Na₄UO₅ in I4/m; SevenNet-0+D3(BJ) (machine-learned potential); formation enthalpy: -2.46 eV atom⁻¹; vs measured: formation enthalpy = -2457 kJ/mol, or -2.5465 eV/atom (298.15 K, solution calorimetry)
NbAl6 in C2/m; PBEsol+DMFT; highest long-lived on-site d-electron moment in the paramagnetic (PM) phase: 0.127 Bohr magnetons; max. d-shell μ_inst: 1.736 Bohr magnetons; QP mass enhancement: 1.038
Cr₃S₄ in R3̄, pressure: 8 GPa; r²SCAN; a-axis lattice constant: 8.539 angstrom; cell parameter along the c axis: 9.866 angstrom; density ρ: 4.546 g/cm³; average distance from each atom to its closest neighbor: 2.233 angstrom; d_min(Cr–first shell): 2.228 angstrom; distance from Cr to its farthest first-shell neighbor: 2.852 angstrom; vs measured: Cr3S4 (C2/m) at ambient pressure: density = 4.16 g/cm³
V₂Sn₃S₆Se₄ in P3m1, +3% uniaxial deformation along [112̄0]; HSE06+D3(BJ); largest atomic spin magnetic moment: 1.381 Bohr magnetons
Fe₅Ga in P3̄m1; PET-OMat-S (machine-learned potential); second-order elastic constant C44: 52.89 GPa; Hill-averaged Poisson ratio: 0.314; polycrystalline longitudinal elastic wave velocity v_l: 5.027 km s⁻¹; polycrystalline shear wave velocity: 2.619 km s⁻¹; Debye temperature from elastic constants: 383.2 K
CdSnO₃ in R32; SevenNet-l3i5 (machine-learned potential) (remark: without LO-TO splitting); highest optical phonon frequency at Γ: 599 cm-1
BaSnO₃ in R3̄; PBEsol; V/N: 16.0 Å^3/atom; vs measured: BaSnO3 (Pm-3m): volume = 13.87 Å³/atom (diffraction)
AgAlS₂ in Ama2; PBEsol; density ρ: 3.963 g/cm³; average distance from each atom to its closest neighbor: 2.291 angstrom; a-axis lattice constant: 7.857 angstrom; lattice parameter b: 7.946 angstrom; cell parameter along the c axis: 10.68 angstrom; vs measured: AgAlS2 (chalcopyrite, I-42d): density = 3.94 g/cm³
CuMnO₂ in P1̄, -1% uniaxial deformation along [100]; PET-OMat-S (machine-learned potential); V/N: 12.1 Å^3/atom; vs measured: unstrained CuMnO2 (C2/m): volume = 11.38 Å³/atom (diffraction)
Ti2N2S in Cmc21, +2% uniaxial strain along [001], other dimensions held; PBEsol (remark: without LO-TO splitting); highest optical phonon frequency at Γ: 773 cm-1
Nb3Te2 in I4/mmm; rev-vdW-DF2 (remark: without LO-TO splitting); highest optical phonon frequency at Γ: 258 cm-1
Pt3Cu3Ga2 in Pmmm, on the lattice of Ag3Cu3Ga2; HSE06; bulk modulus K: 107 GPa
Zr₂NbSnS₈ in P2/m; rVV10; formation enthalpy: -1.22 eV atom⁻¹
SrPt₄Bi₆ in C2/c; PBEsol; formation enthalpy: -0.33 eV atom⁻¹
Hf₅ScRh₄ in P4/mmm; PET-OMat-S (machine-learned potential); second-order elastic constant C44: 48.86 GPa; Hill-averaged Poisson ratio: 0.381
Ga₇N₃As₄ in R3m; r²SCAN+SOC (remark: doubtful: it includes the strain energy of another functional's geometry); formation enthalpy: -0.19 eV atom⁻¹
Tl₃SO₃F₃ in R3; HSE06; formation enthalpy: -1.45 eV atom⁻¹
CsKNa₂Te₂ in P4mm; r²SCAN; a-axis lattice constant: 5.211 angstrom; cell parameter along the c axis: 8.442 angstrom; density ρ: 3.428 g/cm³; average distance from each atom to its closest neighbor: 3.356 angstrom
CsGa₅S₈ in C2/m; MACE-MPA-0 (machine-learned potential) (remark: doubtful: it relaxed to a cell whose proportions differ from the given one's by over 8%; without LO-TO splitting); highest optical phonon frequency at Γ: 358 cm-1
RbAlBiH in R3m; PBEsol; electron band mass: 0.06 mₑ
SnH₂F₂ in C2/c, pressure: 4 GPa; rev-vdW-DF2; calculated bandgap: 4.56 eV
HfZr₂S₂Se₄ in P3m1; rev-vdW-DF2; Hill shear modulus: 24.47 GPa; Young's modulus (Voigt–Reuss–Hill average): 59.45 GPa; second-order elastic constant C11: 117.9 GPa; second-order elastic constant C12: 23.36 GPa; second-order elastic constant C13: 9.12 GPa
MgCuSn₂Sb₄ in I4̄; HSE06; calculated bandgap: 0.00 eV
CdPtSi in Pnma; MACE-MPA-0 (machine-learned potential) (remark: doubtful: it relaxed to a cell whose proportions differ from the given one's by over 8%); V/N: 17.2 Å^3/atom